First-principles data

crystal	symmetry	system	functional	remark	result	experiment
Au₂AgZn	P4/mmm, no. 123	-	PET-MAD-S 1.6 (machine-learned potential)	without LO-TO splitting	top zone-centre optical mode 166 1/cm	-
CdHg₂ZnTe₄	I4̄, no. 82	-	HSE06	-	computed min. direct gap 0.814 eV; hole effective mass mh* harmonically averaged over directions 0.137 m_0	-
rhombohedral BaTiO₃	R3m, no. 160	+2.25% uniaxial strain along [11-20], other dimensions held	r²SCAN	-	lowest optical phonon frequency at Γ (imaginary shown as negative) 150.4 1/cm; mean clamped-ion dielectric constant 5.116; mean long-wavelength refractive index 2.262	unstrained BaTiO3 (P4mm): electronic permittivity 5.8 (square of refractive index), refractive index 2.39 (single crystal, wavelength not explicitly stated)
Pb₂AlTaO₆	Fm3̄m, no. 225	-	AM05	-	computed band gap 2.7 eV	-
Mg₃Rh₂CuIn₃	P6̄2m, no. 189	-	HSE06	-	lowest optical phonon frequency at Γ (imaginary shown as negative) 93.00 1/cm	-
chalcopyrite MgSiP₂	I4̄2d, no. 122	+2% uniaxial strain along [100]	HSE06	-	computed min. direct gap 1.923 eV	unstrained MgSiP2 (chalcopyrite, I-42d): band gap 2.03 eV (298 K, pseudodirect, E perpendicular to c, photoconductivity)
B₂NAs	P4̄m2, no. 115	+1.6% uniaxial strain along [001]	HSE06	-	computed band gap 0.7 eV	-
SrInAlTe₄	P4/nbm, no. 125	-	PET-MAD-S 1.6 (machine-learned potential)	-	V/N 35 Å³ per atom	-
Cd₄S₂SeTe	P4̄m2, no. 115	-	r²SCAN	-	me* 0.11 m_0	-
3R-NbS₂	-	-	HSE06+D3(BJ)	-	lowest optical phonon frequency at Γ (imaginary shown as negative) 237.6 1/cm	-
Li₂Pb₂PSb	R3m, no. 160	-	SevenNet-0 (machine-learned potential)	-	lowest optical phonon frequency at Γ (imaginary shown as negative) 18.93 1/cm	-
PdAuSn	I4mm	on the lattice of AgAuSn	PBEsol	doubtful	mean carrier speed at the Fermi energy 8.960 10⁵ m/s	-
TiAsPS₆	R3, no. 146	-	HSE06+D3	-	computed band gap 2.2 eV	-
fcc Ir	Fm-3m	-1.5% uniaxial strain along [111]	MGGAC	-	density of states within about 0.2 eV of the Fermi energy 0.882 states/eV per atom; mean carrier speed at the Fermi energy 8.023 10⁵ m/s; direction-averaged Drude plasma frequency 10.64 eV; ωp (basal plane) 10.62 eV; Drude plasma energy ħω_p along the c axis 10.68 eV; (ρλ)_avg over directions 3.793 10⁻¹⁶ Ω m²	Ir (Fm-3m): product of resistivity and mean free path 3.8 10⁻¹⁶ Ω m² (film, 295 K, by Fuchs' model, Fuchs-Sondheimer fit of resistivity against thickness)
TiAs	P6₃/mmc, no. 194	+3% uniaxial strain along [11-20]	SevenNet-l3i5 (machine-learned potential)	-	elastic strain energy 3.865 meV per atom; σ (uniaxial, tension positive) 2.347 GPa	-
MgCN₂	C2/m, no. 12	-	PBEsol	-	Hill-averaged shear modulus GH 25.62 GPa; E_VRH 71.03 GPa; Poisson's ratio νH in the Hill approximation 0.386; speed of sound (longitudinal, polycrystalline) 7.480 km s⁻¹; polycrystalline shear wave velocity 3.222 km s⁻¹; Debye temperature from elastic wave velocities 490.0 K	-
Cs₂V₂Br₅Cl	Amm2, no. 38	-	LDA	not the ground state	maximum site-projected spin moment 2.874 μB	-
Ti₃RhCo₂	P4/mmm, no. 123	-	PET-OMat-S (machine-learned potential)	-	V/N 14 Å³ per atom	-
MgZn3Se2Te2	P3m1	at 2 GPa	PBEsol+U+D3(BJ)+SOC	without LO-TO splitting	top zone-centre optical mode 335 1/cm	-
TeO₃	R3̄c, no. 167	-1.6% uniaxial strain along [0001]	DD-PBE0	-	computed min. direct gap 3.348 eV	-
LaAgZnAl2	I-4m2	-	HSE06	-	incompressibility 75 GPa	-
ZnCd₂HgS₄	P4̄2m, no. 111	-	PBEsol	-	computed band gap 0.7 eV	-
RbHS	I4/m, no. 87	-	r²SCAN	-	crystal density 2.867 g/cm3; mean nearest-neighbor separation 1.931 Å; lattice parameter a 7.922 Å; length of lattice vector c 8.752 Å; avg. NN distance at the Rb site (4 neighbors) 3.080 Å	-
ZrTiCo₂Si₂	Imma, no. 74	-	HSE06	-	computed band gap 0.0 eV	-